First-principles data

GFN1-xTB (tight binding) predicts that rhombohedral SiGe (space group R3m, no. 160) (+0.8% biaxial strain in the (0001) plane) has a calculated band gap of 0.16 eV. When Si0.5Ge0.5 (alloy, amorphous) is measured, the optical gap is 1.43 eV (film, hydrogenated a-Si,Ge:H, about 50 at.% Ge, magnetron sputtered, Tauc plot). DFT-PBEsol predicts that rhombohedral Ge2ZrSnO6 (space group R3m, no. 160) has a calculated band gap of 2.20 eV. HSE06@PBE gives MgCdTe2 (space group P3m1) (at 8 GPa) a calculated band gap of 2.65 eV. DFT-HSE06 predicts that tetragonal NaBiF2Br2 (space group P4mm, no. 99) has a calculated band gap of 2.42 eV. DFT-PBEsol gives NiCu (space group Pmmn) (+1.5% biaxial strain in the (001) plane) a calculated band gap of 0.00 eV. r2SCAN+D3(BJ)-ATM predicts that TiSnTe4 (space group P2/m) (-2% uniaxial strain along [010]) has a calculated band gap of 0.00 eV. DFT-r2SCAN gives a sheet of SnGeF8 a calculated band gap of 4.73 eV. GW (G₀W₀@PBE) gives 1T-HfSe2 (+1.2% shear strain between [11-20] and [0001]) a calculated band gap of 0.84 eV. In experiments on unstrained HfSe2 (P-3m1), the band gap is 1.1 eV. GW (G₀W₀@PBE) gives tetragonal LaOI (space group P4/nmm, no. 129) a calculated band gap of 5.45 eV. In experiments on it, the band gap is 4.82 eV (powder, diffuse reflectance). HSE06@PBE gives triclinic In4SeS3 (space group P1, no. 1) (+0.75% biaxial strain in the (001) plane) a calculated band gap of 1.88 eV. PBEsol0 gives zinc-blende ZnSe (space group F-43m) (+1.2% biaxial strain in the (001) plane) a calculated band gap of 2.59 eV. In experiments on unstrained ZnSe (F-43m), the band gap is 2.67 eV (300 K, direct). DFT-PBE predicts that monoclinic Cd6Hg2MgZnTe10 (space group Pm, no. 6) (+2% biaxial strain in the (001) plane) has a calculated band gap of 0.22 eV. DFT-HSE06 predicts that tetragonal AlHf2VO8 (space group I-4, no. 82) has a calculated band gap of 3.05 eV. HSE06@PBE gives orthorhombic CaBr2 a calculated band gap of 5.97 eV. DFT-PBE predicts that monoclinic CoPd2NiGe4 (space group Pm, no. 6) (at 3 GPa) has a calculated band gap of 0.00 eV. DFT-PBEsol gives monoclinic La3LuO6 (space group Pm, no. 6) a calculated band gap of 3.73 eV.